## HgZn₃STe₃ in P3m1, +2.4% (101̄0) biaxial strain, out-of-plane dimension fixed
PBEsol results
remark: without LO-TO splitting
top zone-centre optical mode: 284 cm^-1

## MgZn2O3 in P3m1, +3% biaxial strain in the (0001) plane
PBEsol results
remark: without LO-TO splitting
top zone-centre optical mode: 559 cm^-1

## K2PtAs2 in Cmcm
HSE06 results
remark: without LO-TO splitting
top zone-centre optical mode: 297 cm^-1

## V2NbNi in P4/mmm
MACE-MPA-0 (machine-learned potential) results
remark: without LO-TO splitting
top zone-centre optical mode: 224 cm^-1

## Rb₂YSbTe₄ in P2/m
PET-OMat-S (machine-learned potential) results
remark: without LO-TO splitting
top zone-centre optical mode: 163 cm^-1

## CdIn₄P₄Se in R3m, [11̄00], [112̄0] shear strain component = +3.6%
SevenNet-0 (machine-learned potential) results
remark: without LO-TO splitting
top zone-centre optical mode: 317 cm^-1

## AlRuGa in Cmcm
MACE-MPA-0 (machine-learned potential) results
remark: without LO-TO splitting
top zone-centre optical mode: 335 cm^-1

## stibnite antimony sulfide, +2% strain along the [001] axis, no transverse cell relaxation
r2SCAN+D3(BJ) results
remark: without LO-TO splitting
top zone-centre optical mode: 347 cm^-1

## MgCd3S3Se in P3m1, at 4 GPa
LDA results
remark: without LO-TO splitting
top zone-centre optical mode: 365 cm^-1

## FeGa3 in P42/mnm
PBEsol results
remark: without LO-TO splitting
top zone-centre optical mode: 346 cm^-1
lab value: highest zone-centre phonon 332.5 cm⁻¹ (tetragonal, single crystal, 300 K, infrared reflectance)

## Sn₂GePb₉ in P3m1
r²SCAN results
remark: without LO-TO splitting
top zone-centre optical mode: 167 cm^-1

## MgAu₅As in P4/mmm, in the MgPt₅As lattice
r²SCAN results
remark: without LO-TO splitting
top zone-centre optical mode: 296 cm^-1